First-principles data

AlIn5As6 (space group Cm), -3% uniaxial strain along [010]; MACE-MPA-0 (machine-learned potential); strain energy per atom: 5.275 meV per atom; stress along the uniaxial loading direction (positive for tension): -1.987 GPa
Hg3AsSe4I, two-dimensional crystal, isotropic in-plane strain of +2%; SevenNet-l3i5 (machine-learned potential); strain energy per atom: 3.112 meV per atom; average in-plane stress (tensile positive): 0.415 N/m
Li4NH (space group No. 88), (100) biaxial strain, ε = +1%; MACE-MPA-0 (machine-learned potential); atomic volume: 9.8 Å³/atom; vs measured: unstrained Li4NH (I41/a): volume = 9.79 Å³/atom (293 K, diffraction)
TiNb3Ru4 (space group No. 65), -2% strain applied along the [100] axis; DFT-PBE; DOS within ~0.2 eV of E_F: 1.045 states/eV per atom; strain energy per atom: 3.402 meV per atom; stress along the uniaxial loading direction (positive for tension): -3.119 GPa
KLiTa2O6 (space group Cmmm); MACE-MPA-0+D3(BJ) (machine-learned potential); formation enthalpy: -2.82 eV atom⁻¹
Ca3P2As4Cl4 (space group No. 156), keeping the Pb3P2As4Cl4 lattice; rev-vdW-DF2; avg. NN distance r_NN: 2.557 Å; mean radius of the first coordination shell around the calcium site: 3.062 Å
marcasite-type RuAs2 (space group Pnnm); DFT (LDA); Voigt–Reuss–Hill shear modulus: 114.2 GPa; Young's modulus (Voigt–Reuss–Hill average): 278.7 GPa; ν (Hill average): 0.220; v_L (polycrystal): 6.168 km s⁻¹; transverse acoustic velocity v_T in polycrystalline form: 3.694 km s⁻¹
NbS2, sheet, on the lattice of MoS2; DFT-PBE; avg. NN distance r_NN: 2.459 Å; out-of-plane distance between the outermost atoms: 3.199 Å; average distance from the Nb site to its 8 nearest neighbors: 2.643 Å
cubic BaZrO3 (space group Pm-3m), at 8 GPa, started as Pm-3m; HSE06@PBE; theoretical E_g^dir: 5.341 eV; vs measured: BaZrO3 (cubic perovskite, Pm-3m) at ambient pressure: smallest direct gap = 4.89 eV (UV-visible transmittance)
CrFeCuGa (space group No. 99), under 16 GPa pressure; DFT-PBE; volumetric change: -10.47 %
Pb4Te3Se (space group Pm-3m); rSCAN (remark: doubtful: the gap is so narrow that the bands may be crossed or inverted); theoretical E_g^dir: 0.134 eV
wurtzite BeO (space group No. 186); DFT-r2SCAN; lowest zone-center optical phonon frequency (negative if imaginary): 339.0 cm-1